formula  symmetry  case  experiment  functional  remark  result
Be$_5$Se$_2$Te$_3$  I$\bar{4}$m2  -  -  PET-OMAD-S (machine-learned potential)  -  cell volume per atom 20 Å³ per atom
BI$_3$ (boron triiodide)  P6$_3$/m  at 4 GPa  BI3 (P63/m) at ambient pressure: a = 6.991, c = 7.364 Å, density 3.96 g/cm³ (298 K)  HSE06+D3  -  cell parameter a 6.555 angstrom; lattice parameter c 6.569 angstrom; crystallographic density D$_x$ 5.320 g/cm³; avg. NN distance r$_{NN}$ 2.093 angstrom; shortest B nearest-neighbour distance 2.093 angstrom; distance from B to its farthest first-shell neighbor 2.093 angstrom
NaSrSb  F$\bar{4}$3m  -  -  PET-OMAD-S (machine-learned potential)  -  frequency of the lowest Γ-point optical mode (negative values denote imaginary frequencies) 125.2 cm-1
La$_2$PtAl  Amm2  -  -  GGA-PBEsol  -  bulk elastic modulus 65 GPa
TiAlO3  R-3  +1% biaxial strain in the (0001) plane  -  GGA-PBEsol  -  frequency of the lowest Γ-point optical mode (negative values denote imaginary frequencies) 57.90 cm-1
Sc$_2$SiGeSe$_6$  R3  -4.5% biaxial strain in the (0001) plane  -  PBE0  -  calculated minimum direct band gap 2.698 eV
YTlSe2  P63/mmc  -  -  GGA-PBEsol  -  bulk elastic modulus 45 GPa
cubic magnesium germanide  -  -  band gap 0.54 eV (polycrystal)  HSE06 hybrid DFT  -  calculated electronic band gap 0.5 eV
Sr$_4$As$_2$ClBr  P2/m  -  -  DFT-LDA  doubtful: it includes the strain energy of another functional's geometry  ΔE$_f$ -1.7 eV atom⁻¹
Lu$_3$ScB$_8$  P6/mmm  -1% biaxial strain in the (11-20) plane  -  vdW-DF-cx  -  density of states N(E) averaged over approximately E$_F$ ± 0.4 eV 0.288 states/eV per atom
Rb$_4$BeP$_2$  R$\bar{3}$m  -  -  GGA-PBEsol  -  CBM effective mass 0.29 m0
Hf$_3$TiCN$_2$  I4mm  -  -  optB88-vdW  doubtful: it includes the strain energy of another functional's geometry  ΔE$_f$ -1.5 eV atom⁻¹
AuInSn  F$\bar{4}$3m  -  -  GGA-PBEsol  -  ΔE$_f$ -0.2 eV atom⁻¹
InGa$_3$Te$_4$I$_4$  P1  -  -  optPBE-vdW  -  alloy formation enthalpy from the C2/m parent compounds InTeI and GaTeI 3.680 meV atom⁻¹
RePd$_2$PtO$_6$  Cmmm  -  -  GGA-PBEsol  -  ΔE$_f$ -0.6 eV atom⁻¹
α-gallium oxide  -  -2.4% biaxial strain in the (10-10) plane  Ga2O3 (R-3c): refractive index 2.01 (film, 269 nm, at 633 nm, spectroscopic ellipsometry); unstrained Ga2O3 (α, corundum, R-3c): electronic permittivity 3.69  r2SCAN meta-GGA  -  frequency of the lowest Γ-point optical mode (negative values denote imaginary frequencies) 164.3 cm-1; one-third of the trace of the high-frequency dielectric tensor 3.951; n$_∞$ (orientational average) 1.988